Calculated properties

According to PET-OMAD-S (machine-learned potential), MgScSe2I [I-4m2] (+1.5% shear strain between [001] and [100]) has an energy relative to the unstrained cell of 0.276 meV/atom and a shear stress of 0.200 GPa.
At the PBE+U level, Mg2EuPd3In [Pmmn] shows a lattice constant a of 4.524 Å, a lattice constant b of 7.616 Å and a lattice constant c of 8.662 Å.
At the GGA-PBEsol level, RuCo3GeSi3 [R3, No. 146] ((0001) in-plane biaxial strain of +1.5%, no out-of-plane cell relaxation) shows a density of states within about 0.2 eV of the Fermi level of 0.620 states/eV per atom, a spin polarisation near the Fermi level of -47.60 %, a largest spin moment on one atom of 0.281 μB, an energy relative to the unstrained cell of 7.700 meV/atom and a mean in-plane stress, positive in tension of 6.856 GPa.
According to GW (G0W0@PBEsol), InAl2P3 [Imm2, No. 44] has a theoretical band gap of 2.2 eV.
At the GGA-PBEsol level, paraelectric LiTaO3 shows a lowest optical phonon at the zone centre (negative if imaginary) of -163.3 cm⁻¹.
At the GGA-PBEsol level, HfTaN2 [P-6m2, No. 187] shows an energy of formation of -1.6 eV per atom.
At the PET-OMat-S (machine-learned potential) level, Ta2Al3C4 [P63/mmc, No. 194] (under 2.5 GPa) shows a volume of 11 Å³ per atom.
According to r2SCAN meta-GGA, tetragonal ZrH2 has a density of states within about 0.2 eV of the Fermi level of 0.201 states/eV per atom and a mean Fermi velocity of 4.393 10⁵ m/s.
According to GGA-PBEsol, Co2NiSi6 [Immm, No. 71] has a lattice constant a of 3.760 Å, a lattice constant b of 5.334 Å, a lattice constant c of 11.30 Å, a density of 5.058 g/cm³ and a mean distance to the nearest neighbour of 2.298 Å.
According to r2SCAN meta-GGA, TaAs2 [C2/m, No. 12] has an energy of formation of -0.5 eV per atom.
According to DFT-LDA, Al2B4N5P [Cm, No. 8] has a volume of 12 Å³ per atom.
According to rev-vdW-DF2, zinc-blende GaSb (remark: without LO-TO splitting) has a top optical phonon of 206 cm⁻¹. When GaSb (F-43m) is measured, the highest zone-centre phonon is 226 cm⁻¹ (by Raman scattering, on a bulk sample).
According to r2SCAN meta-GGA, Hf4CN3 [Pm-3m, No. 221] (+0.5% (001) biaxial strain) has a density of states within about 0.2 eV of the Fermi level of 0.260 states/eV per atom, an energy relative to the unstrained cell of 1.081 meV/atom and a mean in-plane stress, positive in tension of 3.262 GPa.
At the HSE06@PBE level, beta-quartz SiO2 ((10-10) in-plane biaxial strain of +1.5%, no out-of-plane cell relaxation) shows a theoretical smallest direct gap of 7.490 eV. Measurements on unstrained SiO2 (P42/mnm) find an optical gap of 8.75 eV (single crystal, 290 K, optical absorption threshold).
According to GGA-PBE, GeSnO4 [P21/c, No. 14] (-0.8% (001) biaxial strain) has a lattice constant a of 5.494 Å, a lattice constant b of 4.654 Å, a lattice constant c of 5.570 Å, a density of 6.428 g/cm³, a mean distance to the nearest neighbour of 1.934 Å and a shortest distance from Sn to its first shell of neighbours of 2.056 Å.
According to PET-MAD-S 1.6+D3(BJ) (machine-learned potential), K2TaNbO6 [Pm] (-1.5% biaxial strain in the (001) plane) has an energy relative to the unstrained cell of 4.553 meV/atom and a mean in-plane stress, positive in tension of -4.077 GPa.
According to SevenNet-l3i5 (machine-learned potential), Zn4HfSnO8 [P2/m, No. 10] has a shear modulus (Hill average) of 57.13 GPa, a Young's modulus (Hill average) of 152.0 GPa, a Poisson's ratio (Hill average) of 0.330, a longitudinal speed of sound in a polycrystal of 5.785 km/s, a transverse speed of sound in a polycrystal of 2.914 km/s and an elastic Debye temperature of 423.7 K.
According to PET-OMAD-S (machine-learned potential), a two-dimensional crystal of BiSc3SeTe5 has an energy of formation of -0.9 eV per atom.
At the GGA-PBEsol level, AgCuAu [I4mm, No. 107] (in the unit cell of AgCuIn) shows a mean distance to the nearest neighbour of 2.724 Å and a mean distance from the Au site to its 14 nearest neighbours of 2.961 Å.
According to rev-vdW-DF2, WMoSeTe3 [P3m1, No. 156] has a volume of 24 Å³ per atom.
At the GGA-PBEsol level, Pb2HfTiO6 [Pmm2, No. 25] (-1% (001) biaxial strain) (remark: without LO-TO splitting) shows a top optical phonon of 737 cm⁻¹.
According to GGA-PBEsol, Ga2AlP2N [P3m1, No. 156] has an energy of formation of -0.4 eV per atom.
According to GGA-PBE, PbAs2S4 [Pnma] (at 8 GPa) has a volume of 20 Å³ per atom. Experimentally, PbAs2S4 (Pnma) at ambient pressure has a volume of 23.16 Å³/atom (diffraction).
At the PBEsol+SOC level, Ni5AuSn2 [Amm2, No. 38] (uniaxial strain ∥ [010]: -1.5%) shows a density of states within about 0.2 eV of the Fermi level of 0.578 states/eV per atom.
At the PBE+D3(BJ) level, AlP [R-3m, No. 166] (remark: doubtful) shows a hole mass (harmonic mean over directions) of 0.322 m_e.
At the GGA-PBEsol level, WMoO6 [P4mm, No. 99] (under 6 GPa) shows a lattice constant a of 5.263 Å, a lattice constant c of 3.886 Å, a density of 5.797 g/cm³, a mean distance to the nearest neighbour of 1.809 Å, a longest distance from O to its first shell of neighbours of 1.886 Å and a change in volume of -3.463 %.
At the GGA-PBE level, Mg2Zn3O5 [R3m, No. 160] (-1.6% (0001) biaxial strain) shows a theoretical band gap of 1.2 eV. In the lab, Zn0.6Mg0.4O (alloy, wurtzite, P63mc) shows an optical gap of 4.35 eV (film, 298 K, direct-gap plot, excitonic edge, barrier layer, optical transmittance).
According to rev-vdW-DF2, NbOCl3 [P-421m, No. 113] (uniaxial strain ∥ [100]: +2.4%) has an energy relative to the unstrained cell of 0.239 meV/atom and a uniaxial stress, positive in tension of 0.261 GPa.
At the PBE+rVV10L level, TaCu [P4/mmm, No. 123] shows a bulk modulus of 182 GPa.
At the GGA-PBEsol level, Pt8Ge3Si5 [Cm] (on the lattice of Ni8Ge3Si5) shows a mean distance to the nearest neighbour of 2.331 Å and a mean distance from the Pt site to its 10 nearest neighbours of 2.501 Å.
According to PET-MAD-S 1.6 (machine-learned potential), PbSi5C6 [P3m1] has an elastic constant C44 of 110.1 GPa, a Poisson's ratio (Hill average) of 0.203, a longitudinal speed of sound in a polycrystal of 8.551 km/s, a transverse speed of sound in a polycrystal of 5.220 km/s and an elastic Debye temperature of 758.0 K.
At the r2SCAN meta-GGA level, rock-salt TiN [Fm-3m, No. 225] (in the unit cell of GaN) shows an elastic constant C44 of 179.2 GPa, a Poisson's ratio (Hill average) of 0.229, a longitudinal speed of sound in a polycrystal of 10.34 km/s, a transverse speed of sound in a polycrystal of 6.132 km/s and an elastic Debye temperature of 957.2 K. Measurements on unstrained TiN (Fm-3m) find a Poisson's ratio of 0.222 (ceramic, hot isostatically pressed at 180 MPa, about 99.3% dense, vibrating discs), a longitudinal speed of sound of 9.4 km/s (Brillouin scattering), a transverse speed of sound of 5.72 km/s (Brillouin scattering) and a Debye temperature of 650 K. Measurements on unstrained TiN (cubic, Fm-3m) find a C44 of 163 GPa.